Calculated properties

1. triclinic AgInMnS3 (P1, no. 1): N12 V/N 22.3 Å³ per atom
2. tetragonal AuCa2CuN (P4/mmm, no. 123): DFT-r2SCAN V/N 18.3 Å³ per atom
3. tetragonal CuGaZn2 (P4/mmm, no. 123): WC V/N 14.2 Å³ per atom
4. 2H-WS2 (P63/mmc): GFN1-xTB (tight binding) (remark: doubtful: it relaxed to a cell whose proportions differ from the given one's by over 8%) V/N 17.1 Å³ per atom [measured: volume 17.68 Å³/atom (diffraction)]
5. trigonal PRb2SbSn2 (P3m1, no. 156): DFT-r2SCAN V/N 35.3 Å³ per atom
6. Cd4HgSeTe4 (I-4): MACE-MPA-0 (machine-learned potential) V/N 35.3 Å³ per atom
7. cubic CsN4RbV2 (F-43m, no. 216): PBEsol+SOC V/N 17.6 Å³ per atom
8. orthorhombic NiPt2Zn (Cmmm, no. 65): DFT (LDA) V/N 13.1 Å³ per atom
9. rhombohedral PtTa4 (R-3m, no. 166): PET-OMat-S (machine-learned potential) V/N 17.6 Å³ per atom
10. monoclinic FInO3Se (P2_1/m, no. 11): DFT-HSE06 V/N 15.1 Å³ per atom
11. rhombohedral CInSc (R-3m, no. 166): DFT-PBEsol (remark: doubtful: the cells may differ in a second way, such as a distortion that only some of them made, so their differences needn't come from the stated change) V/N 16.5 Å³ per atom
12. cubic AsLi2Rb (Fm-3m, no. 225): SevenNet-l3i5 (machine-learned potential) V/N 22.8 Å³ per atom
13. tetragonal zinc diphosphide (ZnP2) (I4_122, no. 98): SOGGA V/N 17.7 Å³ per atom [measured: ZnP2 (P43212): volume 19.82 Å³/atom (diffraction)]
14. rhombohedral Br6InNa2Sc (R3, no. 146): optPBE-vdW V/N 32.2 Å³ per atom
15. orthorhombic Al2As2InN (Imm2, no. 44), (100) biaxial strain, ε = -1.5%: DFT-r2SCAN V/N 19.3 Å³ per atom
16. rhombohedral vanadium(IV) sulfide (VS2) (R3m, no. 160): DFT (LDA) (remark: doubtful) V/N 15.6 Å³ per atom
17. trigonal ordered AlAs0.5Sb0.5 (P3m1, no. 156): DFT-PBEsol V/N 26.0 Å³ per atom
18. IrAg3 (Pm-3m): vdW-DF-cx V/N 16.1 Å³ per atom
19. tetragonal Li2S4SiSr (I-42m, no. 121): DFT-PBEsol V/N 19.9 Å³ per atom
20. cubic strontia (SrO) (Pm-3m, no. 221): DFT-r2SCAN V/N 14.9 Å³ per atom [measured: SrO (Fm-3m): volume 14.99 Å³/atom (diffraction)]
21. Ba2ScAsO6 (Fm-3m): DFT-r2SCAN V/N 12.9 Å³ per atom
22. tetragonal As2Co2HfZr (P-4m2, no. 115): r²SCAN+rVV10 V/N 16.0 Å³ per atom
23. monoclinic Au5Ta (C2/m, no. 12), (001) biaxial strain, ε = +1.5%: DFT-PBEsol V/N 17.3 Å³ per atom
24. rhombohedral AuLaPdZn (R3m, no. 160): MS1 V/N 21.2 Å³ per atom